DFT results

[PBEsol] orthorhombic Ag4CuIn [Amm2, orthorhombic]: theoretical bandgap = 0.00 eV
[r²SCAN+SOC] HfPt2Au [P4/mmm], (110) surface, 4.9 Å film: theoretical bandgap = 0.00 eV
[r2SCAN] PtTa2Se6 [C2/m]: theoretical bandgap = 0.00 eV
[GW (G0W0@r²SCAN)] SrS3 [P-421m], (100) surface, 10.0 Å film: theoretical bandgap = 3.32 eV
[HSE06] orthorhombic VNbO4(100) slab [Cmm2, orthorhombic], 9.9 Å film: theoretical bandgap = 0.00 eV
[HSE06] tetragonal LaRhSb2(101) slab [P4/nmm, tetragonal], 12.0 Å film: theoretical bandgap = 0.00 eV
[HSE06] orthorhombic SnGe5 [Cmc2_1, orthorhombic]: theoretical bandgap = 0.30 eV
[LDA] tetragonal AuZn2Ga(110) slab [P4/mmm, tetragonal], 9.8 Å film: theoretical bandgap = 0.00 eV
[HSE06] monoclinic In5As3Sb2 [C2/m, monoclinic]: theoretical bandgap = 0.00 eV [measured: InAs0.6Sb0.4 (random alloy without CuPt ordering, F-43m): band gap 0.12 eV (film, 13 K, photoluminescence)]
[WC] Cs2MgPbAs2 [P-4m2]: theoretical bandgap = 0.00 eV
[HSE06] TaPd6Cu5, slab model of the (010) surface, about 12 Å thick ({110} on the underlying tetragonal axes), with Au for the outermost Cu: theoretical bandgap = 0.00 eV
[TASK] monoclinic Cs2TlAs(010) slab [P2_1/m, monoclinic], 9.9 Å film (remark: doubtful: the result may have an error that comes from the set-up or the analysis): theoretical bandgap = 1.54 eV
[HISS] monoclinic Ba5Bi2O2(010) slab [C2/m, monoclinic], 5.5 Å film: theoretical bandgap = 0.17 eV
[HSE06] monoclinic Pd5Sn(100) slab [C2/m, monoclinic], 16.5 Å film: theoretical bandgap = 0.00 eV
[HSEsol] hexagonal Ta2Fe3Ga(10-10) slab [P6_3/mmc, hexagonal], 8.3 Å film: theoretical bandgap = 0.00 eV
[HSE06] trigonal CoTeS [P3m1, trigonal]: theoretical bandgap = 0.00 eV
[PBEsol] tetragonal Y4ScS4(100) slab [I4/m, tetragonal], 8.4 Å film: theoretical bandgap = 0.00 eV
[r2SCAN] RuIr3Co, slab model of the (001) surface, about 10 Å thick (on the ordered crystal's own axes) (remark: doubtful): theoretical bandgap = 0.00 eV
[PBEsol] La, (0001) film, about 15 Å thick, with Ce for the outermost La: theoretical bandgap = 0.00 eV
[HSE06] Hf3Pt2PdZnIn2, (010) film, about 13 Å thick ({10-10} on the underlying hexagonal axes), with Tl for the outermost In: theoretical bandgap = 0.00 eV
[LDA+U] rhombohedral SrPuO4(11-20) slab [R-3m, rhombohedral], 7.8 Å film: theoretical bandgap = 0.23 eV
[SCAN+rVV10] Ga2V2O7 [C2/m]: theoretical bandgap = 0.34 eV
[HSE06] tetragonal Ta2TiO6(001) slab [P4_2/mnm, tetragonal], 17.8 Å film: theoretical bandgap = 0.00 eV
[HSE06] triclinic Ta8AgAu3 [P1, triclinic]: theoretical bandgap = 0.00 eV